Calculated properties

Formula, Symmetry, Case, observed, Functional, Remark, Result
tungsten molybdenum sulfide WMo3S8, Imm2, (010) in-plane biaxial strain of -1.5%, -, GFN1-xTB (tight binding), doubtful: it relaxed to a cell whose proportions differ from the given one's by over 8%, E(ε) − E(0) 5.017 meV/atom; average in-plane stress (tensile positive) -3.142 GPa
lithium titanium tungsten oxide Li2TiWO6, R3, -, -, PET-OMat-S (machine-learned potential), -, bulk modulus B_0 85 GPa
IrAg2Ni intermetallic, Pmm2, at 12 GPa, -, PBEsol, -, density of states N(E) averaged over approximately E_F ± 0.2 eV 0.905 states/eV per atom
W3Al intermetallic, Immm, +3.6% axial strain in the [001] direction, -, PET-OMAD-S (machine-learned potential), -, E(ε) − E(0) 13.63 meV/atom; uniaxial tensile stress (negative in compression) 8.027 GPa
ZrSiC2, P3m1, -, -, PET-MAD-S 1.6 (machine-learned potential), -, Voigt–Reuss–Hill shear modulus 79.81 GPa; modulus of elasticity (Hill average) 206.0 GPa; c11 296.1 GPa; c12 87.37 GPa; c13 89.28 GPa; c33 357.3 GPa
Ge7Si, Cmm2, (001) in-plane biaxial strain of +1%, -, PBEsol, -, E(ε) − E(0) 2.112 meV/atom; average in-plane stress (tensile positive) 1.566 GPa
FePI, Pmn21, -, -, PBEsol+U, -, electron effective mass m* 1.24 m_e
SbGa2PAs2, Cm, -, -, PBEsol, -, E_f -0.03 eV atom⁻¹
CoPt2Ni intermetallic, Pmmm, -, -, EAM (force field), -, cell volume per atom 12.8 Å³ per atom
Mn2Ge2Se3Te, Pm, "uniaxially strained by -2.4% along [100], zero transverse strain", -, rev-vdW-DF2, -, density of states N(E) averaged over approximately E_F ± 0.2 eV 0.316 states/eV per atom; degree of spin polarisation around E_F -15.17 %; highest spin moment of any atom 4.238 μ_B; E(ε) − E(0) 3.688 meV/atom; uniaxial tensile stress (negative in compression) -2.159 GPa
alpha-chromic oxide, -, at 7.5 GPa, Cr2O3 (R-3c) at ambient pressure: volume 9.62 Å³/atom (diffraction), PBE, -, cell volume per atom 9.4 Å³ per atom
Co15Al4 intermetallic, P4/mmm, "(001)-plane biaxial strain: -3%, cell clamped out of plane", -, PBEsol, -, net magnetic moment μ 1.02 μ_B/atom
CuAu-ordered InGaP2, P-4m2, in the unit cell of InAlP2, "unstrained InGaP2 (alloy, F-43m): band gap 1.9 eV (295 K)", revTPSS, -, calculated lowest direct band-gap energy E_dir 1.007 eV
zinc-blende cadmium(II) selenide, -, -, "band gap 1.7 eV (zincblende, 300 K)", GW (G0W0 from PBE), -, calculated energy gap 1.34 eV
cadmium zinc gallium oxide CdZnGa4O8, F-43m, -, -, PBE, doubtful: it includes the strain energy of another functional's geometry, E_f -1.68 eV atom⁻¹
TiWAl2 intermetallic, P4/mmm, -, -, PW91, -, calculated energy gap 0.00 eV
iron nickel iodide FeNiI4, C2/m, -, -, rev-vdW-DF2, -, calculated density 5.779 g/cm³; average distance from each atom to its closest neighbor 2.747 Å; a-axis lattice constant 13.42 Å; length of lattice vector b 3.937 Å; c 6.867 Å; angle between the a and c axes of the conventional cell 99.87 °
germanane (germanium monohydride), P-3m1, in the unit cell of SiH, -, HSE06@PBE, -, calculated lowest direct band-gap energy E_dir 2.428 eV
Cs2ClBr, R-3m, -, -, PBE, without LO-TO splitting, highest phonon wavenumber at q = 0 (without LO–TO splitting) 109 1/cm
SnGeS2, -, "sheet, uniaxially strained in-plane by -0.75%, normal to a shortest lattice vector", -, rev-vdW-DF2, -, a-axis lattice constant 3.875 Å; length of lattice vector b 4.280 Å; average distance from each atom to its closest neighbor 2.500 Å; height difference Δz between the highest and lowest atoms 8.281 Å; minimum first-shell distance around Sn 2.617 Å; longest center-to-vertex distance in the Sn coordination polyhedron 2.680 Å
GaAlBi2 intermetallic, P-4m2, -1% axial strain in the [001] direction, -, PBE, -, E(ε) − E(0) 0.389 meV/atom; uniaxial tensile stress (negative in compression) -0.365 GPa
W4S3Se5, Cm, Cm atomic arrangement with 55% mixed pairs, -, PBE+D3(BJ), -, cell volume per atom 19.0 Å³ per atom
cubic barium difluoride, Fm-3m, -, "highest zone-centre phonon 240.9 cm⁻¹ (fluorite, single crystal, 300 K, Raman spectroscopy)", PET-OMat-S (machine-learned potential), without LO-TO splitting, highest phonon wavenumber at q = 0 (without LO–TO splitting) 236 1/cm
spinel cadmium thiochromite, -, spins antiparallel between neighbouring (001) planes, CdCr2S4 (Fd-3m): volume 19.05 Å³/atom (diffraction), PBEsol, -, cell volume per atom 18.6 Å³ per atom